First-principles data

Compound	Space group	Case	Theory	Remark	Result	measured
CdSc2Se4	-	sheet, two layers, parallel, Se over Se	PET-OMat-S+D3(BJ) (machine-learned potential)	-	interlayer binding energy E$_{b}$ of the two sheets 0.194 J m⁻²	-
Hg2Zn2TeSSe2	R3m	2 + 2 superlattice	GGA-PBEsol	-	crystal density 6.779 g cm⁻³; mean nearest-neighbour distance 2.493 Å; cell length a 4.173 Å; cell length c 82.81 Å; average distance from S to its 4 nearest neighbors 2.496 Å; average distance from Te to its 4 nearest neighbors 2.721 Å	-
ordered Al$_{0.5}$Ga$_{0.5}$N	P3m1	2/2 SL	GGA-PBEsol	-	orientationally averaged electronic relative permittivity ε$_{r}$,∞ 5.135; long-wavelength refractive index n$_{∞}$ averaged over polarisation directions 2.266; birefringence (n$_{e}$ − n$_{o}$) 0.038	Al0.5Ga0.5N (alloy, P63mc): electronic permittivity = 4.4 (film, in the basal plane, infrared ellipsometry)
ILuPTl	-	2D form, 2L, parallel, top-layer Tl over bottom-layer I	vdW-DF-cx	doubtful	E$_{vac}$ − E$_{CBM}$ 4.03 eV	-
PtSe$_{2}$	-	2D form, bilayer, 180° twist, Se above subsurface Se	LDA	doubtful	E$_{vac}$ − E$_{CBM}$ 4.70 eV	-
CoCu$_{3}$Ni$_{2}$	P3m1	-	GGA-PBEsol	-	cell length a 2.475 Å; cell length c 12.23 Å; crystal density 9.392 g cm⁻³; mean nearest-neighbour distance 2.456 Å; average distance from Ni to its 12 nearest neighbors 2.474 Å	-
Zn2Cd2S2TeSe	Fmm2	1 + 1 superlattice	PET-OMAD-S (machine-learned potential)	-	ΔE$_{f}$ -0.58 eV atom⁻¹	-
ordered MgSe$_{0.5}$S$_{0.5}$	P4/mmm	1/1 SL	GW (G₀W₀@PBE)	-	calculated energy gap 3.45 eV	-